Formula; Symmetry; System; Functional; Remark; Result; lab value
monoclinic At1 Bi1; C2/m, monoclinic; Se-on-Bi substitution (3-fold site), 1 in every 12 substituted; r²SCAN+D3(BJ); -; "lattice parameter along the a axis 14.82 angstrom; cell length b 4.486 angstrom; c lattice constant 10.69 angstrom; mean distance between the dopant and its 3 nearest neighbours 2.836 angstrom; atomic volume change ΔΩ/Ω_0 -1.563 %"; -
wolframite-type NiMoO4; P2/c; Ca substituting for Mo, 1 in 4; hybrid DFT (HSE06); not the ground state; "calculated maximum gap around the Fermi energy 1.486 eV; calculated energy of the lowest unoccupied state relative to the highest occupied state 1.486 eV; net spin magnetic moment per cell 4 Bohr magnetons; highest spin moment of any atom 1.046 Bohr magnetons"; undoped NiMoO4 (P2/c): band gap 1.7 eV (polycrystal, 295 K, optical reflectance edge)
Sn2Ge9Si5; Cm; Ga substituting for Ge (site 2 of 9), 1 in 27; hybrid DFT (HSE06); -; D(E) averaged from about 0.4 eV below to about 0.4 eV above E_F 0.051 states/eV per atom; -
CuAl2-type iron hemiboride; -; C-on-B substitution, 1 in every 8 substituted; DFT (PBEsol); -; ΔE_sub 1.74 eV; -
tetragonal Cu5 Hf2 Zr1; I4/mmm, tetragonal; -; BLYP; -; D(E) averaged from about 0.4 eV below to about 0.4 eV above E_F 0.602 states/eV per atom; -
orthorhombic Fe1 Na2 Se2; Ibam, orthorhombic; Al-on-Fe substitution, 1 in every 6 substituted; DFT (PBEsol); not the ground state; "net spin magnetic moment per cell 19 Bohr magnetons; highest spin moment of any atom 3.152 Bohr magnetons"; -
cubic Mn1 Mo1 V1 W1; F-43m, cubic; neutral Mo vacancy defect, 32-atom supercell, referenced to the pure elements; PET-OMat-S (machine-learned potential); -; defect formation energy 2.20 eV; -
tetragonal Al2 In1 Zn2; I4/mmm, tetragonal; (100) slab, 9.9 Å thick; hybrid DFT (HSE06); -; workfunction 4.43 eV; -
Sr4Ti4O11; Pmm2; neutral O vacancy (site 5 of 5), 38-atom cell, from the pure elements; DFT (r2SCAN); doubtful: it includes the strain energy of another functional's geometry; defect formation energy 6.23 eV; -
cubic Al12 Mn1; Im-3, cubic; Au-on-Al substitution, x_Au = 4.17%; DFT (r2SCAN); -; D(E) averaged from about 0.4 eV below to about 0.4 eV above E_F 0.316 states/eV per atom; -
trigonal Mo3 Nb4 V2; P-3m1, trigonal; (10-10) slab, 11.6 Å thick; DFT (PBEsol); -; surface energy 2.96 J m⁻²; -
hexagonal Fe3 In1; P63/mmc, hexagonal; -; DFT (PBEsol); -; net spin moment 1.67 μ_B/atom; -